DFT results

4H-germanium (space group P6_3/mmc), -1.5% (0001) biaxial strain by GFN1-xTB (tight binding) → cell volume per atom 24 A^3/atom [experiment: unstrained Ge (Fd-3m): volume 22.64 Å³/atom (298 K, diffraction)]
zirconium monosilicide (space group Fm-3m) by rSCAN (remark: doubtful: it includes the strain energy of another functional's geometry) → ΔHf -0.8 eV/atom [experiment: ZrSi (orthorhombic): formation enthalpy -35.4 kcal/mol]
GaPO4 (space group C2221), +1.6% uniaxial strain along [010] by DFT (PBEsol) (remark: doubtful) → directionally averaged hole effective mass (harmonic mean) 3.572 m_e
Pb3ZrTi2O9 (space group Cmm2), at a pressure of 2.5 GPa by DFT (PBE) (remark: without LO-TO splitting) → highest-frequency Γ mode without LO–TO splitting 748 cm⁻¹